formula & space group & case & theory & result & measured \\
\hline
tetragonal HfO$_4$Zr & P$\bar{4}$m2 & (001) biaxial strain, ε = -1.2% & DFT (PBEsol) & lattice constant a 3.526 Å; lattice constant c 5.182 Å; density 8.599 g/cm³; mean distance to the nearest neighbour 2.055 Å; shortest distance from Zr to its first shell of neighbours 2.061 Å; longest distance from Zr to its first shell of neighbours 2.061 Å & - \\
wurtzite-derived N$_3$PZn$_2$ & - & - & HSE06 hybrid DFT & lattice constant a 9.361 Å; lattice constant b 5.464 Å; lattice constant c 4.921 Å; density 5.377 g/cm³; mean distance to the nearest neighbour 1.755 Å; shortest distance from N to its first shell of neighbours 1.607 Å & a = 9.418, b = 5.44, c = 4.948 Å (powder X-ray diffraction, on the paper's own axes) \\
trigonal AlB$_5$N$_6$ & P3m1 & - & DFT (PBEsol) & lattice constant a 2.639 Å; lattice constant c 13.15 Å; density 3.456 g/cm³; mean distance to the nearest neighbour 1.575 Å; shortest distance from B to its first shell of neighbours 1.527 Å; longest distance from B to its first shell of neighbours 1.614 Å & - \\
trigonal In$_2$O$_8$P$_2$Sn & P$\bar{3}$ & - & r2SCAN+rVV10 & lattice constant a 4.877 Å; lattice constant c 9.857 Å; density 4.402 g/cm³; mean distance to the nearest neighbour 1.772 Å & - \\
tetragonal AlFeSn & I4mm & - & DFT (PBEsol) & lattice constant a 3.277 Å; lattice constant c 8.510 Å; density 7.325 g/cm³; mean distance to the nearest neighbour 2.604 Å; shortest distance from Fe to its first shell of neighbours 2.593 Å; longest distance from Fe to its first shell of neighbours 3.277 Å & - \\
O1-NiO2 & P-3m1 & -1.5% uniaxial strain along [0001] & HSE06+D3 & lattice constant a 2.762 Å; density 5.043 g/cm³; mean distance to the nearest neighbour 1.846 Å; shortest distance from O to its first shell of neighbours 1.846 Å; longest distance from O to its first shell of neighbours 1.846 Å & - \\
rhombohedral CuInSe$_2$ & R$\bar{3}$m & (0001) biaxial strain, ε = +1.5% & r2SCAN meta-GGA & lattice constant a 3.928 Å; lattice constant c 18.50 Å; density 6.779 g/cm³; mean distance to the nearest neighbour 2.709 Å; shortest distance from In to its first shell of neighbours 2.813 Å; longest distance from In to its first shell of neighbours 2.813 Å & unstrained CuInSe2 (chalcopyrite, I-42d): density 5.77 g/cm³ \\
cubic Cl$_3$CsPb & - & - & r2SCAN meta-GGA & lattice constant a 5.669 Å; density 4.069 g/cm³; mean distance to the nearest neighbour 3.069 Å & a = 5.605 Å (perovskite, high-temperature form, above 47 C), density 4.168 g/cm³ (cubic perovskite, 323 K, X-ray density) \\
orthorhombic Sb$_2$Te$_3$ & Fdd2 & - & DFT (PBEsol) & lattice constant a 13.18 Å; lattice constant b 13.73 Å; lattice constant c 7.063 Å; density 6.510 g/cm³; mean distance to the nearest neighbour 2.957 Å & Sb2Te3 (R-3m): density 6.5 g/cm³ (300 K) \\
Cd3Hg2ZnTe6 & P3m1 & - & HSE06 hybrid DFT & lattice constant a 4.584 Å; lattice constant c 22.62 Å; density 6.330 g/cm³; mean distance to the nearest neighbour 2.796 Å; shortest distance from Te to its first shell of neighbours 2.674 Å; longest distance from Te to its first shell of neighbours 2.846 Å & - \\
In2AlGa3Se6 & P1 & Cm order & rev-vdW-DF2 & lattice constant a 3.873 Å; lattice constant b 8.617 Å; lattice constant c 10.12 Å; density 4.898 g/cm³; mean distance to the nearest neighbour 2.496 Å & - \\
rhombohedral BaO$_9$Pb$_2$Sc$_4$ & R$\bar{3}$m & - & r2SCAN meta-GGA & lattice constant a 5.777 Å; lattice constant c 23.57 Å; density 6.402 g/cm³; mean distance to the nearest neighbour 2.173 Å & - \\
LiMgCu12Al2 & Imm2 & +1.6% biaxial strain in the (010) plane & r2SCAN meta-GGA & lattice constant a 5.249 Å; lattice constant b 8.379 Å; lattice constant c 9.055 Å; density 7.070 g/cm³; mean distance to the nearest neighbour 2.555 Å; shortest distance from Li to its first shell of neighbours 2.584 Å & - \\
tetragonal Br$_6$Cs$_2$HgPd & I4/mmm & - & HSE06 hybrid DFT & lattice constant a 8.004 Å; lattice constant c 11.45 Å; density 4.762 g/cm³; mean distance to the nearest neighbour 2.769 Å; shortest distance from Br to its first shell of neighbours 2.453 Å; longest distance from Br to its first shell of neighbours 2.460 Å & - \\
tetragonal MoPt$_4$ & I4/m & (001) biaxial strain, ε = -1.2% & r2SCAN meta-GGA & lattice constant a 6.168 Å; lattice constant c 3.962 Å; density 19.31 g/cm³; mean distance to the nearest neighbour 2.734 Å; shortest distance from Mo to its first shell of neighbours 2.755 Å; longest distance from Mo to its first shell of neighbours 2.765 Å & - \\
orthorhombic Al$_2$GaIn$_3$Sb$_6$ & C222 & - & r2SCAN meta-GGA & lattice constant a 6.351 Å; lattice constant b 19.05 Å; lattice constant c 6.376 Å; density 5.161 g/cm³; mean distance to the nearest neighbour 2.722 Å & - \\